r²SCAN+SOC run on Ga2PdLaSi [Imm2] finished: atomic volume = 19 Å^3/atom
PBEsol run on Sn3Pd12Ca [P4/mmm] finished: density of states within about 0.4 eV of the Fermi energy = 0.561 states/eV per atom
MS1 run on Ga2SSeTe [Cm], (010) surface, 9.7 Å film finished: IP = 5.7 eV
LDA run on AlNi3YB [P6/mmm], neutral V_Ni, 36-atom cell, from the pure elements (remark: doubtful: it includes the strain energy of another functional's geometry) finished: defect formation energy = 2.3 eV
HSE06 run on Mg2C3 [C2/m], Pb substituting for Mg, 6.25% Pb finished: computed largest energy gap near the Fermi level = 1.803 eV, computed ε(lowest unoccupied) − ε(highest occupied) = 1.803 eV
r2SCAN run on Al2Au8Mg [P-1], neutral Mg_i, 33-atom cell finished: density of states within about 0.4 eV of the Fermi energy = 0.221 states/eV per atom
r²SCAN+rVV10 run on 2H-tungsten(IV) sulfide finished: average electron effective mass = 0.53 m0
GAM run on Zn3Cd4S6Se [R3m] finished: computed largest energy gap near the Fermi level = 1.030 eV, computed ε(lowest unoccupied) − ε(highest occupied) = 1.030 eV
HSE06 run on MoB-type tungsten monoboride(100) surface, 7.8 Å film finished: computed VBM–CBM gap = 0.0 eV; vs expt.: bulk WB (I41/amd): band gap = 0 eV (a metal, no gap)
PBEsol run on MoBe12 [I4/mmm], neutral V_Mo, 52-atom cell, Mo-rich finished: defect formation energy = 3.5 eV
r2SCAN run on Ag3TeSe4 [Pmn2_1] finished: ΔHf = 0.0 eV per atom
vdW-DF3-opt2 run on diarsenic triselenide [C2/m], Au_As (6-fold site), 1 in 12 (remark: doubtful: it includes the strain energy of another functional's geometry) finished: substitution energy E_sub = 0.9 eV